Computed values

AcB6 (space group Pm-3m) | r2SCAN meta-GGA | smallest principal value of ħω_p: 5.86 eV | solar absorptance αs (flat surface): 38 % | plasmonic quality factor −ε1/ε2 at 555 nm: 0.00 | reflectance (555 nm): 10 % | visible light transmission (VLT) at 10 nm film thickness: 85 % | variation of reflectance R with polarisation at 555 nm: 0 points
BeGeF4 (space group Pmn21) | DFT (PBEsol) | volume per atom: 13.7 Å³/atom
K2AgSb (space group Cmcm) | r²SCAN+rVV10 | volume per atom: 33.3 Å³/atom; vs measured: K2AgSb (C2221): volume = 33.97 Å³/atom (diffraction)
Sr3Ca2SnS6 (space group P1), gap: HSE06, wavelength: 589, thickness: 500 | r²SCAN with independent particles and HSE06's gap | spread in the absorption edge across light polarizations: 0.49 eV | absorption coefficient at 589 nm: 0.00 per μm | theoretical maximum solar cell efficiency for a film 500 nm thick: 7.0 % | IPA optical dielectric constant: 5.46
KTlCl4 (space group I41/a) | r²SCAN+rVV10 | computed band-gap energy: 2.73 eV
CsLaS6 (space group P4/nbm), temperature: 300 | Boltzmann equation in PET-MAD, on a structure that the potential relaxed and DFT didn't | orientationally averaged κph at T = 300 K from the BTE with MLIP force constants: 0.57 W/mK | highest principal lattice thermal conductivity at 300 K from the Peierls–Boltzmann equation with a machine-learned force field: 0.63 W/mK | κL along the lowest-κ direction at 300 K (MLIP, BTE): 0.44 W/mK | κL,max/κL,min at 300 K (MLIP, BTE): 1.44 | mean lattice contribution to the thermal conductivity at 300 K with all elements monoisotopic (Boltzmann equation, machine-learnt potential): 0.57 W/mK | average phonon linewidth as a percentage of frequency at 300 K from a BTE calculation with a machine learning potential (MLP): 6.2 %
half-Heusler LiCdP | r2SCAN meta-GGA | mass density: 4.42 g/cc | E_compound − E_competing phases: -83 meV atom⁻¹ | cohesive energy (E_coh): 2.58 eV atom⁻¹
NaWO3(OH)·H2O (space group P21) | r²SCAN+rVV10 | mass density: 5.01 g/cc | E_compound − E_competing phases: 35 meV atom⁻¹ | cohesive energy (E_coh): 4.82 eV atom⁻¹